Calculated properties

Task: estimate the HSE06 result for Ba5S6Sn (C2/m).
Answer: mean atomic volume 31.5 Å³/atom

Task: estimate the HSE06 result for LaSe2 (P21/c).
Answer: mean atomic volume 26.1 Å³/atom

Task: estimate the EAM (force field) result for CoFe2Ni4Pt5 (P1).
Answer: mean atomic volume 12.3 Å³/atom

Task: estimate the r2SCAN result for Sn2Ta (I4/mcm).
Answer: mean atomic volume 22.3 Å³/atom
As measured, Sn2Ta (Fddd) has a volume of 22.04 Å³/atom (diffraction).